Computed values

At the Stillinger-Weber (force field) level, Hg2Zn3CdSe6 in P1 shows a cell volume per atom of 25.2 Å³/atom.

At the r2SCAN level, Zr3FeO in Pm-3m (remark: not the ground state) shows a cell volume per atom of 17.2 Å³/atom.

According to MACE-MPA-0 (machine-learned potential), Sr4SbPBr2 in I-4m2 has a cell volume per atom of 35.2 Å³/atom.

According to r2SCAN+rVV10, Sn2Te2S in C2/m has a cell volume per atom of 28.7 Å³/atom.

According to PET-OMAD-S (machine-learned potential), Ge2CdS2Te in P3m1 has a cell volume per atom of 21.6 Å³/atom.

At the r2SCAN level, HfPdCu in I4mm shows a cell volume per atom of 15.9 Å³/atom.

According to PBEsol, beta-WB in Cmcm (uniaxially strained by -0.5% along [001]) has a cell volume per atom of 10.2 Å³/atom. Experimentally, unstrained WB (I41/amd) has a volume of 10.27 Å³/atom (diffraction).

At the r2SCAN level, cadmoselite (CdSe) (-0.8% equibiaxial strain in (11-20)) shows a cell volume per atom of 28.7 Å³/atom. Experiment gives unstrained CdSe (P63mc) a volume of 28.05 Å³/atom (diffraction).

According to r2SCAN, Mg4GeSe5 in I4/m (+1% equibiaxial strain in (001)) has a cell volume per atom of 21.3 Å³/atom.

According to LDA, ZnNbF6 in P312 (at 10 GPa) has a cell volume per atom of 10.7 Å³/atom.

According to AM05, Zr2CSb in P63/mmc has a cell volume per atom of 17.4 Å³/atom.

According to SevenNet-l3i5 (machine-learned potential), RbLi2Sb in Fm-3m has a cell volume per atom of 26.1 Å³/atom.

According to SevenNet-l3i5+D3(BJ) (machine-learned potential), LaGaCO in R-3m has a cell volume per atom of 15.4 Å³/atom.

According to vdW-DF-cx, ordered W0.5Mo0.5N in P3m1 has a cell volume per atom of 11.6 Å³/atom.

According to mBEEF, IrCuZn4Si2 in P-6m2 has a cell volume per atom of 14.3 Å³/atom.

According to r2SCAN+rVV10, CdBeZn2O4 in I-42m has a cell volume per atom of 11.0 Å³/atom.

According to HSE06, ordered Cd0.25Zn0.75Se0.75Te0.25 in Cm (uniaxially strained by +1.5% along [001]) has a cell volume per atom of 26.2 Å³/atom.

At the r2SCAN level, ThCdNAs in R-3m shows a cell volume per atom of 20.9 Å³/atom.

At the HSE06 level, LiCuHgPbTe4 in I-4 shows a cell volume per atom of 32.3 Å³/atom.

According to SG4, BaGa4Ge3 in P4/mmm has a cell volume per atom of 21.2 Å³/atom.

According to HSE06, pyrite-type GeO2 has a cell volume per atom of 8.5 Å³/atom. When GeO2 (P42/mnm) is measured, the volume is 9.22 Å³/atom (diffraction).

According to r2SCAN, LiBGeO4 in I-4 has a cell volume per atom of 10.0 Å³/atom. Experiment gives it a volume of 9.99 Å³/atom (diffraction).

At the HSE06+D3(BJ) level, Ge3Ga3Sb3SeS2 in P31m (uniaxially strained by +1% along [11-20]) shows a cell volume per atom of 25.1 Å³/atom.

According to HSE06, Ba2SrIn in P4mm has a cell volume per atom of 50.4 Å³/atom.